Calculated properties

Q: What does DFT (PBEsol) give for cubic barium fluoride (remark: without LO-TO splitting)?
A: The maximum zone-center phonon frequency (no LO-TO splitting) is 248 cm^-1.
Experimentally, it has a highest zone-centre phonon of 240.9 cm⁻¹ (fluorite, single crystal, 300 K, Raman spectroscopy).

Task: estimate the PET-OMAD-S (machine-learned potential) result for HfCu2Al [Fm-3m] (using the TiCu2Al cell parameters).
Answer: isotropic aggregate VP 5.126 km/s, speed of sound (shear waves, polycrystal) 2.374 km/s and θD^el 336.7 K

Task: estimate the PET-OMAD-S (machine-learned potential) result for WHfN2 [P-6m2].
Answer: bulk modulus B0 291 GPa

Task: estimate the DFT (PBEsol) result for gallium phosphide.
Answer: bulk modulus B0 85 GPa
Measurements on GaP (F-43m) find a bulk modulus of 88.7 GPa (zincblende).

Task: estimate the mBJ result for aluminum antimonide (sheared by +5.4% between the [001] and [110] axes).
Answer: calculated Eg^dir 1.865 eV
Measurements on unstrained AlSb (zincblende, F-43m) find a smallest direct gap of 2.22 eV (298 K, electroreflectance).

Task: estimate the HSE06@PBE result for PbHgO2 [R-3m] (on the lattice of BaHgO2).
Answer: calculated Eg^dir 3.120 eV

Task: estimate the DFT (r2SCAN) result for TiSi [Fm-3m].
Answer: calculated band-gap energy 0.0 eV
In the lab, TiSi (Pnma) shows a band gap of 0 eV (metallic, no gap).

Q: What does DFT (LDA) give for rhombohedral sodium azide ([0001] axis strained uniaxially by +1%)?
A: The harmonic average of the effective mass of holes over crystal directions is 2.009 mₑ, the E_strain is 0.389 meV/atom and the uniaxial stress σ (positive in tension) is 0.958 GPa.

Q: What does PET-OMAD-S (machine-learned potential) give for chalcopyrite lithium aluminum telluride (remark: without LO-TO splitting)?
A: The maximum zone-center phonon frequency (no LO-TO splitting) is 337 cm^-1.

Q: What does PET-OMAD-S (machine-learned potential) give for PbMgSeTe [R3m]?
A: The bulk modulus B0 is 49 GPa.

Q: What does DFT (PBEsol) give for B1 lanthanum monosulfide (ε_biax = +2% in the (001) plane)?
A: The density ρ is 5.601 g/cm³, the average nearest-neighbor distance is 2.891 Å, the shortest S nearest-neighbour distance is 2.891 Å, the maximum first-shell bond length around sulfur is 2.961 Å and the perpendicular strain ε⊥ along the (001) normal is -0.416 %.
In the lab, unstrained LaS (Fm-3m) shows a density of 5.75 g/cm³ (293 K).

Task: estimate the PET-OMat-S (machine-learned potential) result for w-boron nitride (ε_biax = -1.6% in the (11-20) plane).
Answer: atomic volume 6 Å³/atom
In experiments on unstrained BN (F-43m), the volume is 5.91 Å³/atom (diffraction).

Task: estimate the DFT (PBEsol) result for TaAlRu2 [P4/mmm].
Answer: elastic stiffness constant C13 151.2 GPa, elastic stiffness constant C33 448.9 GPa, elastic stiffness constant C44 117.2 GPa, direction-averaged Drude plasma frequency 3.585 eV, Drude ħω_p (ab-plane component) 4.059 eV and c-axis unscreened plasma energy 2.370 eV

Task: estimate the PET-OMAD-S (machine-learned potential) result for beta-cristobalite silica [I-42d] (ε_biax = +0.75% in the (001) plane).
Answer: atomic volume 15 Å³/atom
Experiment gives unstrained SiO2 (P3121) a volume of 12.56 Å³/atom (diffraction).

Q: What does DFT (PBE) give for indium phosphide ([110] axis strained uniaxially by +2.4%)?
A: The calculated band-gap energy is 0.3 eV.
In experiments on unstrained InP (cubic (-43m), F-43m), the band gap is 1.35 eV.

Task: estimate the DFT (PBEsol) result for indium nitride (ε_biax = +2.4% in the (0001) plane).
Answer: G_VRH 54.22 GPa, Young's modulus E in the Hill approximation 141.0 GPa, elastic stiffness constant C11 197.8 GPa, elastic stiffness constant C12 86.70 GPa, elastic stiffness constant C13 77.86 GPa and elastic stiffness constant C33 181.0 GPa
Experimentally, InN (P63mc) has a C11 of 225 GPa (film, grazing-incidence inelastic x-ray scattering), a C13 of 108 GPa (film, grazing-incidence inelastic x-ray scattering) and a C33 of 265 GPa (film, grazing-incidence inelastic x-ray scattering). Experimentally, unstrained InN (P63mc) has a C12 of 104 GPa (298 K).

Q: What does MACE-MPA-0 (machine-learned potential) give for MoSi2-type Ti2Pd (ε_biax = +1.5% in the (001) plane) (remark: without LO-TO splitting)?
A: The maximum zone-center phonon frequency (no LO-TO splitting) is 314 cm^-1.

Q: What does HSE06@PBE give for thallium hexafluorosilicate [Fm-3m]?
A: The calculated Eg^dir is 6.018 eV.

Q: What does DFT (r2SCAN) give for NaCl-type hafnium carbide (at 16 gigapascals)?
A: The electron-phonon interaction constant lambda is 0.162 and the electronic mean free path at T = 300 K is 31.36 nm.

Q: What does DFT (PBEsol) give for ilmenite potassium metaantimonate?
A: The bulk modulus B0 is 72 GPa.

Task: estimate the PET-OMat-S (machine-learned potential) result for HfTa2C3 [P-3m1].
Answer: formation energy -0.8 eV/atom

Q: What does DFT (LDA) give for InGaN2 [P-4m2]?
A: The atomic volume is 13 Å³/atom.

Q: What does DFT (PBEsol) give for gamma titanium aluminide (at 2 gigapascals) (remark: without LO-TO splitting)?
A: The maximum zone-center phonon frequency (no LO-TO splitting) is 320 cm^-1.

Q: What does DFT (PBE) give for HgZn2SSe2 [I-4m2]?
A: The bulk modulus B0 is 55 GPa.